Simulation summary

Compound & Space group & System & Method & Result & lab value \\
\hline
SnCuO$_2$ & - & two-dimensional structure & PBE & unit cell dimension a 3.845 Å; mean nearest-neighbour (NN) spacing 2.031 Å; thickness d from the bottommost to the topmost atom 1.537 Å & - \\
NaScBi$_2$Sb$_2$ & Amm2 & - & PBE & unit cell dimension a 4.326 Å; length of lattice vector b 4.620 Å; lattice constant c 16.96 Å; theoretical density 7.147 g/cm^3; mean nearest-neighbour (NN) spacing 3.150 Å; shortest center-to-vertex distance in the Bi coordination polyhedron 3.043 Å & - \\
YAl$_2$Si$_2$ & P-3m1 & at 8 GPa & PBEsol & unit cell dimension a 4.063 Å; lattice constant c 6.324 Å; theoretical density 3.655 g/cm^3; mean nearest-neighbour (NN) spacing 2.515 Å; shortest center-to-vertex distance in the Al coordination polyhedron 2.434 Å; distance from Al to its farthest first-shell neighbor 2.472 Å & YAl2Si2 (P-3m1) at ambient pressure: a = 4.195, c = 6.581 Å (powder, X-ray diffraction) \\
Cu$_2$ZrP$_2$ & P-3m1 & - & PBEsol & unit cell dimension a 3.772 Å; lattice constant c 6.083 Å; theoretical density 6.208 g/cm^3; mean nearest-neighbour (NN) spacing 2.349 Å; shortest center-to-vertex distance in the Cu coordination polyhedron 2.270 Å; distance from Cu to its farthest first-shell neighbor 2.368 Å & - \\